DFT results

[DFT-PBE] TiSiO4 [Pmn21]: average volume per atom = 9.4 Å³ per atom
[DFT-PBEsol] rutile-type chromium dioxide, (001) surface, d_slab = 7.2 Å (remark: doubtful): density of states N(E) averaged over approximately EF ± 0.2 eV = 0.167 states/eV per atom, largest on-site spin moment = 1.974 μ_B
[DFT (LDA)] rhombohedral Al3CuHf2 [R-3m]: density of states N(E) averaged over approximately EF ± 0.4 eV = 0.689 states/eV per atom
[PBE+D3] BiSb3STe2Se3 [Cm] (remark: doubtful: it includes the strain energy of another functional's geometry): energy relative to the composition-weighted average of BiSb3STe5 and BiSb3SSe5 in their Cm forms = 13.14 meV per atom
[DFT-PBEsol] Al3Ni2 [R-3m], (10-11) surface, 7.1 Å film: calculated bandgap energy = 0.00 eV
[DFT-HSE06] triclinic tungsten sulfoselenide [P-1], Bi_Se (site 1 of 2), sublattice concentration 1/8 (remark: doubtful): total magnetic moment per cell = 0.500 μ_B, largest on-site spin moment = 0.079 μ_B
[DFT-r2SCAN] monoclinic C2NbTa [Pm]: theoretical density = 10.22 g/cc, mean nearest-neighbor separation = 2.151 Å, unit-cell edge length a = 5.188 Å, unit-cell parameter b = 3.010 Å, cell length c = 9.299 Å, lattice angle β of the conventional cell = 90.19 degrees
[MACE-MPA-0 (machine-learned potential)] monoclinic B8CrFe [P2/m], (110) surface, d_slab = 7.4 Å: E_surf = 2.06 J m⁻²
[revPBE] rhombohedral Ga3InO6 [R3] (remark: doubtful: it includes the strain energy of another functional's geometry): energy relative to the composition-weighted average of Ga2O3 and In2O3 in their R-3c forms = 21.89 meV per atom
[DFT-PBE] Nb2W3Mo2 [C2/m], (100) surface, 9.9 Å film: calculated bandgap energy = 0.00 eV
[DFT-PBE] La4N2S3 [Pnnm]: unit-cell edge length a = 6.805 Å, unit-cell parameter b = 15.59 Å, cell length c = 4.082 Å, theoretical density = 5.213 g/cc, mean nearest-neighbor separation = 2.576 Å, minimum interatomic distance = 2.360 Å [lab value: a = 6.42, b = 15.814, c = 4.099 Å (single crystal, single-crystal X-ray diffraction, on the paper's own axes)]
[DFT-PBE] triclinic Nb2O10TaV [P1]: average electron effective mass = 1.51 m_0